Compound & Symmetry & System & Method & Remark & Result & lab value \\
\hline
LiBSiO$_{4}$ & I-4, No. 82 & at p = 5 GPa & GGA-PBEsol & without LO-TO splitting & maximum zone-center phonon frequency (no LO-TO splitting) 985 cm⁻¹ & - \\
normal spinel magnesium aluminium oxide & - & - & GGA-PBEsol & - & unit cell dimension a 8.106 Å; mass density 3.549 g/cm^3; ⟨d$_{NN}$⟩ 1.926 Å; distance from oxygen to the closest atom in its first coordination shell 1.923 Å; maximum first-shell bond length around oxygen 1.944 Å & a = 8.084 Å (spinel, powder), density = 3.6 g/cm³ (spinel, 298 K) \\
hcp yttrium & P6$_{3}$/mmc, No. 194 & - & r²SCAN & - & c-axis resistivity–mean free path product 6.378 10⁻¹⁶ Ω m² & - \\
epsilon-tantalum(III) nitride & P-62m, No. 189 & - & GGA-PBEsol & - & electron-phonon resistivity at 300 K 10.6 μΩ cm & resistivity = 128 μΩ cm (ε) \\
NbAlN$_{2}$ & P3m1, No. 156 & - & GGA-PBEsol & - & ΔE$_{f}$ -0.95 eV atom⁻¹ & - \\
cubic NaO4Cl & F-43m & - & HSE06@PBE & - & theoretical E$_{gap}$ 6.35 eV & - \\
AlGaF$_{6}$ & R-3, No. 148 & - & HSE & - & theoretical E$_{gap}$ 8.72 eV & - \\
rutile ZnF2 & P42/mnm & at 12 GPa & HSE06@PBE & - & theoretical E$_{gap}$ 6.26 eV & ZnF2 (P42/mnm) at ambient pressure: band gap = 7.0 eV \\
BGaP2 & R3m & - & PET-OMat-S (machine-learned potential) & - & ΔE$_{f}$ -0.15 eV atom⁻¹ & - \\
Ni$_{2}$Ga$_{3}$ & P-3m1, No. 164 & - & GGA-PBEsol & - & average volume per atom 13.5 Å3/atom & volume = 13.89 Å³/atom (diffraction) \\
indium monoiodide & Cmcm, No. 63 & - & GGA-PBEsol & - & hole eff. mass (directional harmonic avg.) 0.189 m_e; Hill-averaged shear modulus G$_{H}$ 11.09 GPa; E$_{Hill}$ 28.32 GPa; Poisson's ratio from the Hill-averaged bulk and shear moduli 0.276; longitudinal sound velocity v$_{l}$ (polycrystalline) 2.489 km/s & - \\
calcium carbodiimide & R-3m, No. 166 & - & GGA-PBEsol & without LO-TO splitting & maximum zone-center phonon frequency (no LO-TO splitting) 2055 cm⁻¹ & highest zone-centre phonon = 2031 cm⁻¹ (powder, IR absorption) \\
IrCu & Pmmn, No. 59 & - & GGA-PBEsol & - & electron-phonon resistivity at 300 K 17.2 μΩ cm & - \\
Ti$_{2}$WRu$_{3}$ & P4/mmm, No. 123 & - & GGA-PBEsol & - & average volume per atom 14.2 Å3/atom & - \\
MgZnO$_{2}$ & P-4m2, No. 115 & -0.8% (100) biaxial strain & PET-OMat-S+D3(BJ) (machine-learned potential) & - & average volume per atom 11.9 Å3/atom & - \\
GaAlSb2 & R-3m & - & PET-OMAD-S (machine-learned potential) & - & Hill-averaged shear modulus G$_{H}$ 18.97 GPa; E$_{Hill}$ 51.48 GPa; elastic stiffness constant C$_{11}$ 85.34 GPa; elastic stiffness constant C$_{12}$ 38.82 GPa; elastic stiffness constant C$_{13}$ 55.18 GPa; elastic stiffness constant C$_{33}$ 71.13 GPa & - \\
vanadium metal & Im-3m, No. 229 & - & SevenNet-0 (machine-learned potential) & - & average volume per atom 13.5 Å3/atom & volume = 13.72 Å³/atom (diffraction) \\
AgRh & P4/mmm, No. 123 & - & GGA-PBEsol & - & mass density 11.62 g/cm^3; ⟨d$_{NN}$⟩ 2.686 Å; avg. distance from Rh to its 12 NNs 2.776 Å; avg. distance from Ag to its 12 NNs 2.776 Å & - \\
W2RhAl5 & P4/mmm & - & PET-MAD-S 1.6 (machine-learned potential) & - & elastic stiffness constant C$_{44}$ 87.22 GPa; Poisson's ratio from the Hill-averaged bulk and shear moduli 0.293; longitudinal sound velocity v$_{l}$ (polycrystalline) 5.670 km/s; transverse sound velocity v$_{t}$ of the polycrystalline aggregate 3.068 km/s; θ$_{D}$ from the mean sound velocity 414.7 K & - \\
tetragonal lead(II) titanate & - & -1% (001) biaxial strain & GW (G0W0 from LDA) & - & theoretical E$_{g}$ (direct) 4.266 eV & - \\
inverse perovskite Sc$_{3}$InC & - & - & PET-OMAD-S (machine-learned potential) & without LO-TO splitting & maximum zone-center phonon frequency (no LO-TO splitting) 433 cm⁻¹ & - \\
NaH & Fm-3m & at 6 GPa & GGA-PBE & - & average volume per atom 11.8 Å3/atom & NaH (Fm-3m) at ambient pressure: volume = 14.53 Å³/atom (diffraction) \\
V3HfCN3 & P4mm & - & GGA-PBEsol & - & elastic stiffness constant C$_{33}$ 527.8 GPa; elastic stiffness constant C$_{44}$ 123.5 GPa; Poisson's ratio from the Hill-averaged bulk and shear moduli 0.258; longitudinal sound velocity v$_{l}$ (polycrystalline) 7.744 km/s; transverse sound velocity v$_{t}$ of the polycrystalline aggregate 4.423 km/s; θ$_{D}$ from the mean sound velocity 691.7 K & - \\
InBN$_{2}$ & P-4m2, No. 115 & +0.5% (110) biaxial strain & LDA & - & theoretical E$_{g}$ (direct) 0.828 eV & - \\